Calculated properties

formula & symmetry & case & functional & remark & result & experimental value \\
\hline
NdIrSb & I41md & - & MS-B86bl & - & net spin moment 1.03 μ_B/atom & - \\
YbI2 & Pnma & on the lattice of EuI2 & DD-r2SCANH & 4f levels left out & calculated energy band gap 5.30 eV & - \\
Na9NTe3 & Pm-3m & - & WC & - & calculated direct gap Eg,dir 0.765 eV & - \\
Au2AgSn & R3m & - & SevenNet-0 (machine-learned potential) & without LO-TO splitting & maximum zone-center phonon frequency (no LO-TO splitting) 136 cm⁻¹ & - \\
HgCd4SSe4 & R3m & - & PET-MAD-S 1.6 (machine-learned potential) & - & cell volume per atom 28.3 Å³ per atom & - \\
MoMnFeZn & F-43m & -4.5% biaxial strain in the (001) plane & DFT-PBEsol & - & DOS within ~0.2 eV of EF 1.043 states/eV per atom; mean magnitude of the group velocity on the Fermi surface 2.236 10⁵ m/s; spin polarisation near the Fermi level -52.73 %; largest local spin magnetic moment μ_spin 1.419 μB; E_MCA (positive: easy axis, negative: easy plane) 0.140 meV atom⁻¹; K_MCA (> 0 for an easy axis) 1.817 MJ/m³ & - \\
TaWMo4CuIr & Pmm2 & +2% biaxial strain in the (010) plane & HISS & - & calculated energy band gap 0.00 eV & - \\
CdSnMg2O4 & Pmm2 & - & LMBJ & - & harmonic average of the effective mass of holes over crystal directions 2.586 mₑ & - \\
Pd9SnPb2 & P-3m1 & - & DFT (LDA) & - & DOS within ~0.4 eV of EF 0.469 states/eV per atom & - \\
Y2Ni3RhB4C2 & C222 & - & MACE-MPA-0 (machine-learned potential) & - & min. optical phonon freq. at Γ (imag. as negative) 88.58 cm⁻¹ & - \\
V6WMn & Cmmm & - & OFR2 & - & DOS within ~0.2 eV of EF 1.162 states/eV per atom & - \\
Sn3GeO8 & C222 & - & DFT-HSE06 & - & cell volume per atom 12.7 Å³ per atom & - \\
ZrTe & P63mc & - & rMS-RPBEl & - & cell volume per atom 28.0 Å³ per atom & ZrTe (P-6m2): volume 23.63 Å³/atom (diffraction) \\
Zr6AuBi2 & P-62m & - & vdW-DF-cx & - & min. optical phonon freq. at Γ (imag. as negative) 74.33 cm⁻¹ & - \\
CaAuBi & P63mc & +3% biaxial strain in the (0001) plane & DFT-PBEsol & - & DOS within ~0.2 eV of EF 0.156 states/eV per atom; energy difference ΔE with respect to the unstrained lattice 19.03 meV atom⁻¹; mean in-plane stress σ∥ (positive = tensile) 3.775 GPa & - \\
Co4Cu5 & I4/mmm & - & SOGGA & - & DOS within ~0.2 eV of EF 0.985 states/eV per atom; spin polarisation near the Fermi level -65.89 %; largest local spin magnetic moment μ_spin 1.505 μB & - \\